DFT results

formula & symmetry & system & functional & remark & result & lab value \\
\hline
hexagonal WO₃ & P6/mmm, no. 191 & Si_O center (site 1 of 2), 11.1% Si-doped & DFT-PBEsol & doubtful & average distance from the dopant site to its 2 nearest neighbors 1.767 Å & - \\
BaSrPBr(112̄0) surface & R3m, no. 160 & 9.0 Å thick & PBEsol+D3(BJ) & - & ionization energy 3.30 eV & - \\
Cs₂K₂OsO₄(010) surface & C2/m, no. 12 & 12.8 Å thick & HISS & - & maximum local spin moment 1.028 μ_B & - \\
delta′-SrSiO3 & P21/c & H substituting for O (site 3 of 6), 1 in 24 & DFT-HSE06 & - & cell parameter a 7.543 Å; b-axis length 6.091 Å; unit-cell parameter c 13.53 Å; average distance from the dopant site to its 2 nearest neighbors 1.961 Å; change in cell volume per atom 0.953 % & - \\
PuCo₂Si₂ & Fmmm, no. 69 & Ni_Co center, 1 out of 12 & MACE-MPA-0 (machine-learned potential) & - & substitution energy E_sub -0.13 eV & - \\
NaAcTe₂ & - & slab model of the (112̄0) surface, t_film ≈ 9 Å, surface ∥ parent {110}_cubic, outermost Ac → Bi & HSEsol & - & computed E_gap 1.73 eV & - \\
BaIn₂O₄ & Fd3̄m, no. 227 & V_O⁰ center, simulation box of 28 atoms & RS-DDH & - & computed maximum bandgap in the neighbourhood of the Fermi energy 2.515 eV; computed E_LUMO − E_HOMO 2.515 eV & undoped BaIn2O4 (monoclinic, P21/c): band gap 2.8 eV (powder, diffuse reflectance) \\
MoAl₅ & P6₃22, no. 182 & - & DFT (LDA) & - & average DOS within approximately ±0.4 eV of the Fermi level 0.196 states/eV per atom & - \\
Cu₂ZnBr₄(101) surface & I4̄2m, no. 121 & 14.9 Å thick & DFT (LDA) & - & ionization energy 5.55 eV & - \\
Ba₄Hg₂AsP₃ & Cm, no. 8 & - & M06-SX & - & computed E_gap 0.86 eV & - \\
ZrTaCo₃Ni & R3m, no. 160 & - & WC & doubtful: it includes the strain energy of another functional's geometry & ΔH_mix relative to ZrTaCo₄ (F4̄3m) and ZrTaNi₄ (F4̄3m) 2.430 meV/atom & - \\
Cu2InFeSe4 & I-42m & (100) surface, 14.1 Å film & DFT-r2SCAN & - & computed E_gap 0.00 eV & - \\
SnPt₂S₂Se₄ & C2/m, no. 12 & two-dimensional structure, N = 2 layers & rVV10 & - & cleaving energy 0.48 J m-2 & - \\
ilmenite-type ZnGeO3 & R-3 & Se substituting for Ge, 1 in 8 & DFT-HSE06 & - & computed maximum bandgap in the neighbourhood of the Fermi energy 3.065 eV; computed E_LUMO − E_HOMO 3.065 eV & - \\
RbCoBiCl₆(112̄0) surface & P312, no. 149 & 10.0 Å thick & DFT-PBEsol & - & ionization energy 5.35 eV & - \\
Sr₃Pd₂As₃ & Cmcm, no. 63 & - & r2SCAN+rVV10 & - & average DOS within approximately ±0.4 eV of the Fermi level 0.351 states/eV per atom & - \\
Sc₂Rh₆B & Fm3̄m, no. 225 & - & DFT-PBEsol & - & average DOS within approximately ±0.2 eV of the Fermi level 0.605 states/eV per atom; VRH shear modulus G 103.5 GPa; Young's modulus E in the Hill approximation 268.5 GPa; elastic stiffness c11 339.9 GPa; elastic stiffness c12 161.0 GPa; elastic stiffness c44 114.1 GPa & - \\
FeCo5Ni12 & Cmmm & (100) surface, 10.4 Å film & HSE12 & doubtful: it includes the strain energy of another functional's geometry & surface energy γ 0.97 J m-2 & - \\
La₂Ir(101̄0) surface & P3̄m1, no. 164 & 7.3 Å thick & rev-vdW-DF2 & doubtful: it includes the strain energy of another functional's geometry & surface energy γ 1.01 J m-2 & - \\
NbRu5Al4 & P4/mmm & (110) surface, 8.6 Å film & DFT-r2SCAN & - & mean distance to the closest neighbouring atom 2.565 Å; separation of the film's two opposite outermost atomic planes 6.750 Å; min. internuclear distance 2.526 Å & - \\
Al₃N₂P & I4̄m2, no. 119 & V_P⁰ center, simulation box of 54 atoms & DFT-PBEsol & - & average DOS within approximately ±0.4 eV of the Fermi level 0.125 states/eV per atom & - \\
W₂Si & Fddd, no. 70 & Ga_Si center, 1 out of 12 & vdW-DF3-opt2 & doubtful: it includes the strain energy of another functional's geometry & substitution energy E_sub 1.19 eV & - \\
Ni₄Al(001) surface & I4/m, no. 87 & 7.1 Å thick & DFT (LDA) & - & work function φ 4.95 eV & - \\
RhNiCu₂ & C2/m, no. 12 & - & DFT-r2SCAN & - & V/N 11.9 Å^3/atom & - \\
Hg3SeTe2 & Imm2 & Au substituting for Hg (next to 2 Se and 2 Te), 1 in 15 & DFT-HSE06 & - & computed E_LUMO − E_HOMO 0.000 eV & - \\
PtCu₃(100) surface & I4/mmm, no. 139 & 3.7 Å thick & MEAM (force field) & - & surface energy γ 1.63 J m-2 & - \\
Ba2CoN2 & C2/m & (010) surface, 8.4 Å film & vdW-DF-cx & - & work function φ 1.19 eV & - \\
Pt₅Al & Cmmm, no. 65 & - & DFT-r2SCAN & - & average DOS within approximately ±0.2 eV of the Fermi level 0.750 states/eV per atom & - \\
HfRh₂Al₅(100) surface & I4/mmm, no. 139 & 10.1 Å thick & DFT-PBEsol & - & average DOS within approximately ±0.2 eV of the Fermi level 0.561 states/eV per atom & - \\
Mg3HgSe4 & P-43m & - & PBEsol+D3 & - & computed E_gap 1.47 eV & - \\
Pt₂In₃ & P3̄m1, no. 164 & As_Pt center, 1 out of 12 & r2SCAN+SOC & doubtful & substitution energy E_sub 2.09 eV & - \\
ScAs & P6₃/mmc, no. 194 & - & DFT-PBEsol & - & average DOS within approximately ±0.4 eV of the Fermi level 0.189 states/eV per atom & - \\